* dysprosium (Dy) (space group P63/mmc, No. 194): optB86b-vdW formation energy -0.01 eV/atom
* divanadium carbide (V2C) (space group P-31m, No. 162): DFT (r2SCAN) formation energy -0.56 eV/atom [experiment: V2C (phase not stated): formation enthalpy = -147.5 kJ/mol (298 K)]
* BiHf2 (space group C2/m, No. 12), NM calculation: r2SCAN+rVV10 formation energy -0.17 eV/atom
* Ti3CAs (space group Cmcm): DFT (r2SCAN) formation energy -1.03 eV/atom
* strontium gallium tantalate (Sr2GaTaO6) (space group I4/m, No. 87): r2SCANh formation energy -3.06 eV/atom
* Ga6LiTi (space group P4/mmm, No. 123): DFT (r2SCAN) formation energy -0.27 eV/atom
* Sc5SiTe5 (space group C2/m, No. 12): DFT (r2SCAN) formation energy -1.30 eV/atom
* GaNiV2 (space group F-43m, No. 216): DFT (r2SCAN) formation energy -0.14 eV/atom
* ilmenite lithium niobate: r2SCANh formation energy -2.78 eV/atom [experiment: LiNbO3 (rhombohedral, R3c): formation enthalpy = -1342 kJ/mol (powder, 298 K, oxide melt solution calorimetry with thermochemical cycle)]
* B2BeC2 (space group Pmmn, No. 59): hybrid DFT (HSE06) formation energy -0.13 eV/atom
* Ag2Pd6S (space group Fm-3m, No. 225): DFT (r2SCAN) formation energy -0.17 eV/atom
* NaNbRb2S4 (space group Fddd, No. 70): r2SCAN+rVV10 formation energy -1.36 eV/atom
* Al4Mg3O9 (space group Cmm2, No. 35): hybrid DFT (HSE06) formation energy -2.88 eV/atom
* CrF6Pd (space group P-1, No. 2): r2SCAN+U formation energy -2.23 eV/atom
* O10Sr5Ta2 (space group P21, No. 4): r2SCANh formation energy -3.20 eV/atom
* MgZn4O5 (space group Cmc21): DFT (r2SCAN) formation energy -1.88 eV/atom